Calculated properties

Compound & Symmetry & Case & Functional & Result \\
\hline
Ag14Sb12O37 & R3 & - & LDA & shear modulus 33 GPa; modulus of elasticity in tension 88 GPa \\
Mg$_{6}$B$_{14}$O$_{26}$(SO$_{4}$) & F23, no. 196 & pH: 7 & a Pourbaix diagram (r2SCAN, with tabulated energies of ions and oxides) & ΔG$_{pbx}$ (pH 7, 1.23 V) 0.20 eV per atom; fraction of non-O, non-H atoms dissolved or released as gas at pH 7 and 1.23 V 100 %; volume ratio of oxygen-containing solid products to the parent phase at pH 7 and 1.23 V 0.0 \\
ZnInAsSe & R3m, no. 160 & (11-20) surface & r2SCAN+rVV10 & VBM depth below vacuum 5.41 eV \\
dimanganese arsenide (Mn$_{2}$As) & F-43m, no. 216 & - & r²SCAN & total magnetic moment per atom 0.33 μB/atom \\
Sr$_{2}$La$_{5}$O$_{3}$N$_{4}$ & I4/mmm, no. 139 & (110) surface & r2SCAN+rVV10 & E$_{surf}$ 0.81 J/m² \\
Li4Pr4OsMo7O32 & P1 & - & r2SCANh & E$_{form}$ -2.44 eV per atom \\
Rb4NaVWO4F8 & Cm & - & derived from HSE06, and from the study of self-trapping (r2SCAN+rVV10, with the carrier's self-interaction removed), with any spin-orbit correction & calculated bandgap with any SOC correction, minus the depth of the hole polaron level 2.10 eV \\
MgTiTa$_{2}$Mo$_{2}$O$_{12}$ & Cmmm, no. 65 & - & r2SCAN+rVV10 & highest magnetic moment on any atom 0.66 Bohr magnetons; volume magnetization μ$_{0M}$ 0.00 T; Fermi-level spin polarization magnitude 0.00 %; energy advantage of parallel spin alignment over the best alternative arrangement -29.3 meV per magnetic atom \\